Computed values

θ-Al2Cu (I4/mcm), (1 0 1) surface plane, film 7.5 angstroms in thickness
functional: DFT (PBEsol)
E_surf: 1.28 J/m²

WMo3CrC5 (Amm2)
functional: vdW-DF-C09
electronic density of states near the Fermi level (within about 0.4 eV): 0.249 states/eV per atom

LaNi2In (Pmma)
functional: DFT (r2SCAN)
a-axis length: 5.269 Å
b: 4.104 Å
cell length c: 7.162 Å

TaMo3S4Se4 (P1), point defect As(Se) (site 3 of 4), 1 out of 8
functional: BEEF-vdW
remark: doubtful: it includes the strain energy of another functional's geometry
substitution energy E_sub: 1.44 eV

FeIr2Ni8 (C2/m)
functional: HISS
magnetic moment per atom: 1.13 μB per atom

HfZr2 (P6/mmm), (10-10) surface plane, film 8.6 angstroms in thickness
functional: r²SCAN+D3(BJ)-ATM
electronic density of states near the Fermi level (within about 0.2 eV): 1.170 states/eV per atom

Cs2GeSe4 (P-1), neutral point defect Xe(i), pure-element reservoirs, 28-atom supercell
functional: PBEsol+D3
remark: doubtful: it includes the strain energy of another functional's geometry
formation energy: 0.82 eV

Cs2Zn2STe2 (C2/m), (1 1 0) surface plane, film 8.2 angstroms in thickness
functional: DFT (r2SCAN)
VBM depth below vacuum: 3.98 eV

TaNi4Ga (C2/m), (0 1 0) surface plane, film 7.8 angstroms in thickness
functional: DFT (r2SCAN)
calculated E_gap: 0.00 eV

InNbO4 (P2/c), point defect Pb(Nb), 1 out of 4
functional: mBEEF
total magnetic moment per cell: 1 μB
maximum local spin moment: 0.120 μB

Sn3O4 (P2_1/c), point defect Si(Sn) (3-fold site), 1 out of 12
functional: BEEF-vdW
remark: doubtful: it includes the strain energy of another functional's geometry
substitution energy E_sub: -0.46 eV

MgZn2S3 (I-4m2), (1 0 0) surface plane, film 5.8 angstroms in thickness
functional: AM05
VBM depth below vacuum: 5.92 eV

Ba2Sr7 (P-3m1), (0001) surface, 12.3 Å film
functional: r²SCAN+D3(BJ)+SOC
remark: doubtful
electronic density of states near the Fermi level (within about 0.2 eV): 1.488 states/eV per atom

FePt4Pd (P4/mmm), (1 1 0) surface plane, film 5.8 angstroms in thickness
functional: hybrid DFT (HSE06)
calculated E_gap: 0.00 eV

TiNi5, (010)-oriented film, t ≈ 10 Å, outermost Ni atoms replaced with Pd
functional: DFT (r2SCAN)
electronic density of states near the Fermi level (within about 0.2 eV): 0.689 states/eV per atom

Fe14ZnGe (Cmmm), neutral point defect V(Fe) (site 1 of 6), pure-element reservoirs, 32-atom supercell
functional: DFT (PBEsol)
formation energy: 2.25 eV

Al2TaNbO8 (Cm)
functional: r²SCAN0
calculated maximum bandgap in the neighbourhood of the Fermi energy: 6.428 eV
calculated E_LUMO − E_HOMO: 6.428 eV

In3PAsSb (Pmm2), neutral point defect As(P) (site 2 of 2), periodic cell with 24 atoms
functional: hybrid DFT (HSE06)
calculated maximum bandgap in the neighbourhood of the Fermi energy: 0.320 eV
calculated E_LUMO − E_HOMO: 0.320 eV

CaGeO3 perovskite (Pnma), (0 0 1) surface plane, film 7.9 angstroms in thickness
functional: MACE-MPA-0 (machine-learned potential)
E_surf: 1.02 J/m²

ordered In0.375Ga0.625N (Pm), neutral point defect V(N) (site 6 of 8), pure-element reservoirs, 32-atom supercell
functional: r²SCAN+D3(BJ)
formation energy: 2.81 eV

Zn3P2O8 (P-1)
functional: DFT (PBEsol)
average volume per atom: 11.2 Å³/atom
expt.: Zn3P2O8 (C2/c): volume 12.80 Å³/atom (diffraction)

Zr4Zn2ON (Amm2)
functional: MACE-MPA-0 (machine-learned potential)
shear modulus (VRH average): 72.83 GPa
Hill Young's modulus EH: 188.3 GPa
maximum zone-centre vibrational frequency of the computational cell: 493.1 cm^-1
alloy formation enthalpy from the Cmcm parent compounds Zr2ZnO and Zr2ZnN: -3.696 meV/atom
Voigt-Reuss-Hill Poisson ratio ν_VRH: 0.293
polycrystalline longitudinal sound velocity: 5.993 km s⁻¹

Rh2Pt4In3Sn5 (Pm)
functional: DFT (r2SCAN)
electronic density of states near the Fermi level (within about 0.4 eV): 0.356 states/eV per atom
alloy formation enthalpy from the R-3m parent compounds RhPt2Sn4 and RhPt2In4: -27.47 meV/atom

In2GaAlN4 (P-42m), neutral point defect Al(Ga), pure-element reservoirs, 32-atom supercell
functional: hybrid DFT (HSE06)
formation energy: -1.81 eV

RuPtZnAl (F-43m), (1 1 0) surface plane, film 12.7 angstroms in thickness
functional: rev-vdW-DF2
vacuum work function: 5.09 eV

YScAsSe (R3m), neutral point defect V(Y), periodic cell with 52 atoms
functional: DFT (LDA)
electronic density of states near the Fermi level (within about 0.4 eV): 0.419 states/eV per atom

Zr3Mn3Ge2Si, (10-10)-oriented film, roughly 11 angstroms thick, using the ordered phase's crystallographic axes, outermost germanium atoms replaced by gallium
functional: DFT (r2SCAN)
magnetic moment per atom: 0.85 μB per atom

Ba2Nb5O9 (P4/mmm), point defect In(Nb) (5-fold site), 1 out of 10
functional: rev-vdW-DF2
remark: doubtful: it includes the strain energy of another functional's geometry
substitution energy E_sub: 3.00 eV

ordered Ba0.75Sr0.25 (C2/m), (1 0 0) surface plane, film 9.2 angstroms in thickness
functional: DFT (r2SCAN)
vacuum work function: 2.32 eV

ZnO2 (Pa-3), Fe substituting for Zn, 25% Fe
functional: DFT (PBEsol)
total magnetic moment per cell: 0.099 μB
maximum local spin moment: 1.597 μB

Ni3Au2Zn3 (P-4m2)
functional: DFT (PBEsol)
electronic density of states near the Fermi level (within about 0.4 eV): 0.576 states/eV per atom

Sc3Hf2NbN6 (C2/m), (0 1 0) surface plane, film 14.1 angstroms in thickness
functional: DFT (LDA)
electronic density of states near the Fermi level (within about 0.2 eV): 0.411 states/eV per atom